Within DFT-PBEsol, BaILuO₂ (Cmcm, #63) (on the lattice of BaBiO2I) is found to have a mean NN distance of 2.528 angstrom and an average distance from the Lu site to its 4 nearest neighbors of 2.136 angstrom.
Within DFT-PBE, the hafnium zirconium vanadium nitride HfZr₂VN₄ (P4mm, #99) (+2% biaxial strain in the (001) plane) is found to have an average volume per atom of 11.8 Å³ per atom.
GeO₄Zr (R-3m, #166) (+3.6% shear strain between [1-100] and [0001]) was studied in DFT-r2SCAN, where its conduction-band effective mass equals 0.73 mₑ.
Within DFT-PBEsol, intermetallic Li₃Cd (Fm-3m, #225) (+1.5% uniaxial strain along [111]) is found to have an average volume per atom of 17.8 Å³ per atom.
SnP2 (Pa-3) was studied in MACE-MPA-0 (machine-learned potential), where its lowest optical phonon frequency at Γ (imaginary shown as negative) equals 58.68 cm-1.
Within DFT-PBEsol, In3GaN4 (P3m1) (-0.5% biaxial strain in the (0001) plane) is found to have a length of lattice vector a of 3.431 angstrom, a length of lattice vector c of 22.56 angstrom, a density ρ of 6.792 g/cm³, a mean NN distance of 2.068 angstrom, a minimum first-shell coordination distance d_min of Ga of 1.926 angstrom and a maximum first-shell bond length around gallium of 2.059 angstrom.
Within DFT-PBEsol, the hafnium zirconium vanadium nitride HfZr₂V₂N₅ (R-3m, #166) (+1.5% biaxial strain in the (11-20) plane) is found to have an average volume per atom of 10.6 Å³ per atom.
Within PET-OMat-S (machine-learned potential), γ-N₄Si₃ is found to have an average volume per atom of 8.4 Å³ per atom. When N4Si3 (P63/m) is measured, the volume is 10.40 Å³/atom (295 K, diffraction).
Within DFT-r2SCAN, Ge₂HfO₆Zr (P4/mmm, #123) is found to have an E_f of -2.26 eV per atom.
Within DFT (LDA), Cr3Ge2 (P-6m2) is found to have a calculated bandgap energy of 0.00 eV.
Within DFT-PBE, B₂MnNi₄Si (I4/mcm, #140) is found to have a maximum spin magnetic moment on a single atom of 2.210 μ_B.
Within DFT-r2SCAN, intermetallic NbCoCu (Imma, #74) (-1.6% biaxial strain in the (001) plane) is found to have a net magnetization of 0.55 μB/atom.
Within PET-MAD-S 1.6 (machine-learned potential), Tl2BC2 (I4/mmm) (remark: without LO-TO splitting) is found to have a highest phonon wavenumber at q = 0 (without LO–TO splitting) of 1493 cm-1.
Within DFT (LDA), the barium strontium titanium oxide BaSrTi₂O₆ (Pmm2, #25) (+2.4% uniaxial strain along [001], other dimensions held) is found to have a conduction-band effective mass of 0.70 mₑ.
Within r2SCAN+D3(BJ), Pt₂S₃Se₃Sn (P3m1, #156) (+1.5% uniaxial strain along [11-20]) is found to have a length of lattice vector a of 3.669 angstrom, a length of lattice vector c of 16.30 angstrom, a density ρ of 7.290 g/cm³, a mean NN distance of 2.507 angstrom, a minimum first-shell coordination distance d_min of Sn of 2.664 angstrom and a maximum first-shell bond length around tin of 2.681 angstrom.
Within DFT-PBE, intermetallic Fe₅Ni₂ (C2/m, #12) (-1.2% biaxial strain in the (001) plane) (remark: doubtful) is found to have a strain energy E_s of 4.110 meV atom⁻¹.